DFT results

Calculations on tetragonal CuZr2(213) with r²SCAN yield a vacuum work function of 3.63 eV.

Calculations on Sn2Hg2Ba (space group C2/m) with Ziman's formula (on r²SCAN's electron-phonon coupling, with PBEsol's spin-orbit correction) yield a (1/ρ)(dρ/dT) of the phonon-limited resistivity at 300 K in r2SCAN with any SOC correction of 0.339 % per K.

Calculations on half-Heusler PtTiGe with HSEsol (remark: without LO-TO splitting) yield a top zone-centre optical mode of 260 cm⁻¹.

Calculations on ferropseudobrookite (iron dititanate) (temperature: 300, mass of: Ti, mass: 157.2) with Boltzmann equation in r²SCAN+U, with Ti's mass set to 157.2 yield a mean fractional linewidth ⟨Γ/ω⟩ at T = 300 K from the phonon BTE (r2SCAN+U, one element assigned a different mass) of 3.14 %, a κC/(κP + κC) at T = 300 K (phonon BTE, r2SCAN+U, mass substitution on one element) of 6.93 %, a four-phonon scattering fraction for heat-carrying phonons at 300 K (BTE, r2SCAN+U, one element's mass changed) of 8.9 % and a mean free path above which phonons carry half of the heat at 300 K (Boltzmann transport equation, r²SCAN+U, altered mass for one element) of 56.9 nm.

Calculations on lanthanum oxide (La2O3) (space group P1) (NM calculation) with r²SCAN yield a density of 6.04 g/cm3 and an atomisation energy per atom of 6.89 eV atom⁻¹. As measured, La2O3 (P-3m1) has a density of 6.51 g/cm³ (approximate) and a cohesive energy of 7.052 eV per atom (heats of formation).

Calculations on CrAlMgS4 (space group Imma) with Boltzmann equation in r²SCAN+rVV10 yield a Wigner coherence term as a fraction of the total lattice thermal conductivity at 300 K (r2SCAN, Boltzmann transport) of 2.21 % and a r2SCAN BTE mode-averaged phonon linewidth normalized by frequency at 300 K of 0.78 %.

With the Wannier-Mott model (on r²SCAN's masses and permittivity), we obtain for YInN2 (space group Pmma) (remark: by the Wannier-Mott model) a computed exciton binding energy included in the optical gap of 0.04 eV.

With HSE06, we obtain for BiCs5O (space group Immm) a computed Eg of 0.67 eV.

With r²SCAN+rVV10, we obtain for ScSbTe(210) (space group Pnma) a vacuum work function of 4.51 eV.

With phonons alone in r²SCAN, at 300 K, we obtain for Pd4Sr3As4 (space group Immm) an electron λ_mfp (300 K, r2SCAN, any SOC correction applied) of 2.7 nm and a resistivity due to electron-phonon scattering at 300 K of 84.21 micro-ohm cm.

With r²SCAN, we obtain for InCo2Nd2(221) (space group P4/mbm) a vacuum work function of 3.13 eV.

With r²SCAN, we obtain for MgSrSi(100) (space group Pnma) a γ_surf of 0.81 J/m2.

With r²SCAN, we obtain for dihafnium selenide (Hf2Se) (space group Pnnm) a bulk elastic modulus of 133 GPa.

Calculations on Ni4Ta2O9 (space group P-3c1) with r²SCAN yield a bulk elastic modulus of 195 GPa.

With r²SCAN+rVV10, we obtain for alpha-vanadium pentoxide a volume of 12.3 Å3/atom. When V2O5 (Pmmn) is measured, the volume is 12.91 Å³/atom (diffraction).

Calculations on TiTl2O3(201) (space group Pnma) with r²SCAN yield a γ_surf of 0.31 J/m2.

With r²SCAN+rVV10, we obtain for sodium orthoantimonate (Na3SbO4) (space group P2/c) a highest principal lattice thermal conductivity (LTC) at 300 K from an r2SCAN phonon BTE calculation of 4.75 W/m·K.

With r²SCAN+rVV10, we obtain for SnNaP (space group P63mc) a highest principal lattice thermal conductivity (LTC) at 300 K from an r2SCAN phonon BTE calculation of 5.16 W/m·K.

Calculations on titanium triselenide (TiSe3) (space group P21/m) with vdW-DF-cx yield a computed Eg of 0.00 eV.

Calculations on Zn2GeTe4(101) (space group I-42m) with r²SCAN+rVV10 yield a γ_surf of 0.40 J/m2.

Calculations on Sn7Rh12Sr2 (space group P-6) with r²SCAN yield a middle principal plasma frequency normalised by the highest of 0.64, a flat-surface solar absorptance of 40 %, a visible light transmittance of a film 10 nm thick of 27 %, a localised surface plasmon Q factor (−ε1/ε2) for 633 nm light of 0.26, a 633 nm reflectivity of 58 % and a reflectivity difference ΔR between polarisations at λ = 633 nm of 0 points.

Calculations on AlAgMg2Po4 (space group I-42m) with r²SCAN yield a ΔHf of -0.48 eV atom⁻¹.

Calculations on AlZr2C MAX phase (space group P63/mmc) with r²SCAN yield a bulk elastic modulus of 132 GPa.

With r²SCAN+rVV10, harmonic, we obtain for Ag2CdSiSe4 (space group I-42m) an ω_min at cell-doubling q-points (r2SCAN, negative if imaginary) of 1 cm⁻¹, a largest vibrational wavenumber at the Brillouin-zone centre (r2SCAN, LO shift omitted) of 412 cm⁻¹, a min. optical phonon freq. at Γ (DFT-r2SCAN, neg. if imag.) of 22 cm⁻¹, a r²SCAN mean phonon frequency of 150 cm⁻¹, an E_ZPE (r2SCAN) of 27.8 meV atom⁻¹ and a r2SCAN first phonon gap ω_top/ω_bottom (no gap = 1) of 1.13.